Q: What does HSE06 hybrid DFT give for AuInTe2 (I-42m, #121)?
A: The theoretical band gap is 1.80 eV.

Q: What does PET-OMat-S (machine-learned potential) give for TiPdTe4 (P-3m1, #164)?
A: The arithmetic mean of the Voigt and Reuss shear moduli is 11.88 GPa, the Young's modulus E in the Hill approximation is 31.79 GPa, the c11 is 64.19 GPa, the c12 is 29.01 GPa, the c13 is 24.99 GPa and the c33 is 31.35 GPa.

Task: estimate the r2SCAN meta-GGA result for Cs2MgH4 (I4/mmm, #139) (-2.4% biaxial strain in the (100) plane).
Answer: c-axis length 14.49 Å, ρ_calc 3.696 g/cc, average nearest-neighbor distance ⟨d_NN⟩ 2.292 Å, shortest center-to-vertex distance in the Mg coordination polyhedron 1.922 Å, maximum distance from Mg to its first-shell neighbors 2.177 Å and perpendicular strain ε_⊥ along the (100) normal 1.441 %
As measured, unstrained Cs2MgH4 (I4/mmm) has a = 4.326, c = 14.76 Å (X-ray and neutron powder diffraction at ambient conditions).

Task: estimate the HSE06 hybrid DFT result for B19 TiPt (Pmma, #51) (-2% biaxial strain in the (001) plane) (remark: without LO-TO splitting).
Answer: highest optical phonon frequency at Γ 286 cm⁻¹

Q: What does DFT (PBEsol) give for Zr2AuZn (P4mm)?
A: The intrinsic resistivity at 300 K is 25.1 μΩ-cm.

Q: What does HSE06 hybrid DFT give for RaMgPH (P3m1, #156) (-0.5% biaxial strain in the (0001) plane)?
A: The theoretical band gap is 2.70 eV.

Task: estimate the RPA@r²SCAN result for ScRhPtAu (Pmmm, #47).
Answer: enthalpy of formation -0.80 eV/atom

Q: What does rVV10 give for Bi4P2S3 (P-3m1)?
A: The electron effective mass m* is 0.13 m_e.

Task: estimate the PET-OMat-S (machine-learned potential) result for V3CuAg (Cmcm, #63).
Answer: average volume per atom 14.1 Å^3/atom

Q: What does r²SCAN+rVV10 give for KYIn2I3Cl3 (P1, #1)?
A: The average volume per atom is 36.9 Å^3/atom.

Task: estimate the r2SCAN meta-GGA result for CsZnSb (R3m).
Answer: electron effective mass m* 0.38 m_e

Q: What does DFT (PBEsol) give for Cs2AuP (Cmcm)?
A: The bulk modulus B is 19 GPa.

Q: What does DFT (PBEsol) give for AlNbO4 (P2/c) (+2% biaxial strain in the (100) plane)?
A: The low-frequency dielectric constant is 26.1.
Experiment gives unstrained AlNbO4 (C2/m) a static permittivity of 12 (ceramic, at microwave frequency).

Q: What does DFT (PBEsol) give for BaZrIr (P4/nmm, #129)?
A: The bulk resistivity × MFP, c direction is 17.09 10⁻¹⁶ Ω m², the Voigt-Reuss-Hill Poisson ratio ν_VRH is 0.337, the speed of sound (longitudinal, polycrystalline) is 2.949 km s⁻¹, the transverse elastic wave velocity in the polycrystal is 1.464 km s⁻¹ and the Θ_D (elastic) is 163.3 K.

Task: estimate the HSE06 hybrid DFT result for BaSrPdZn (R3m, #160).
Answer: average volume per atom 36.4 Å^3/atom

Q: What does rVV10 give for YBiO2I2 (P4mm)?
A: The direction-averaged hole mass m_h (harmonic mean) is 0.665 m_e, the arithmetic mean of the Voigt and Reuss shear moduli is 21.86 GPa, the Young's modulus E in the Hill approximation is 54.85 GPa, the c11 is 111.2 GPa and the c12 is 35.76 GPa.

Q: What does r2SCAN meta-GGA give for Co3InN (Pm-3m, #221) (on the lattice of Co3PdN)?
A: The theoretical band gap is 0.00 eV.

Q: What does PET-MAD-S 1.6 (machine-learned potential) give for Cu2O (Pn-3m)?
A: The minimum optical phonon frequency ω_min at the Γ point (imaginary modes negative) is 64.66 cm⁻¹.

Task: estimate the HSE06 hybrid DFT result for CaPdO3 (P63mc).
Answer: average volume per atom 13.7 Å^3/atom

Task: estimate the r2SCAN meta-GGA result for BaMgAgGe2 (I-4m2, #119).
Answer: average volume per atom 23.6 Å^3/atom

Q: What does MS2 give for elemental rhodium?
A: The average volume per atom is 13.7 Å^3/atom.
In the lab, Rh (Fm-3m) shows a volume of 13.75 Å³/atom (diffraction).

Task: estimate the PET-MAD-S 1.6 (machine-learned potential) result for LiAgAl2Se4 (I-4, #82).
Answer: minimum optical phonon frequency ω_min at the Γ point (imaginary modes negative) 50.77 cm⁻¹

Q: What does MACE-MPA-0 (machine-learned potential) give for Sr2CaPbTe4 (P2/m, #10) (+1.5% uniaxial strain along [001])?
A: The minimum optical phonon frequency ω_min at the Γ point (imaginary modes negative) is 42.64 cm⁻¹.

Q: What does SCAN+rVV10 give for ordered Ta0.25Nb0.75Mo (Pmmm, #47) (+1.6% uniaxial strain along [010])?
A: The density of electronic states g(E) within roughly 0.2 eV on either side of the Fermi level is 0.589 states/eV per atom, the E_strained − E_unstrained is 2.732 meV atom⁻¹ and the uniaxial stress (tension positive) is 3.165 GPa.

Task: estimate the DFT-LDA result for HgZn3S2Se2 (Cmm2).
Answer: enthalpy of formation -0.61 eV/atom

Q: What does r2SCAN meta-GGA give for Nb2AlC (R3m, #160)?
A: The minimum optical phonon frequency ω_min at the Γ point (imaginary modes negative) is 177.8 cm⁻¹.

Q: What does DFT (PBEsol) give for CaTaNO2 (P4mm, #99)?
A: The average volume per atom is 13.1 Å^3/atom.

Q: What does HSE06 hybrid DFT give for ordered MgSe0.125Te0.875 (P3m1, #156)?
A: The minimum optical phonon frequency ω_min at the Γ point (imaginary modes negative) is 18.99 cm⁻¹.

Task: estimate the LAK result for CsLaSe2 (R-3m, #166) (remark: doubtful: it includes the strain energy of another functional's geometry).
Answer: enthalpy of formation -2.07 eV/atom

Task: estimate the r2SCAN meta-GGA result for Fe2PdPtNi4B4 (Amm2, #38).
Answer: density of electronic states g(E) within roughly 0.4 eV on either side of the Fermi level 0.640 states/eV per atom, spin polarisation near the Fermi level -33.20 %, largest normal-mode wavenumber at the simulation cell's Brillouin-zone center 527.6 cm⁻¹, largest on-site spin moment 2.759 μB and alloy formation enthalpy from the Fmm2 parent compounds FePdNi2B2 and FePtNi2B2 -0.527 meV atom⁻¹

Task: estimate the LAK result for dicopper antimonide (Fm-3m, #225).
Answer: enthalpy of formation 0.11 eV/atom
As measured, Cu2Sb (P4/nmm) has a formation enthalpy of -11.7 kJ/mol, or -0.0404 eV/atom (298 K).

Task: estimate the HSE06 hybrid DFT result for ordered GaAs0.2Sb0.8 (I-4m2, #119).
Answer: theoretical band gap 0.69 eV
In experiments on GaAs0.2Sb0.8 (alloy, F-43m), the band gap is 0.68 eV (polycrystal, 300 K, optical).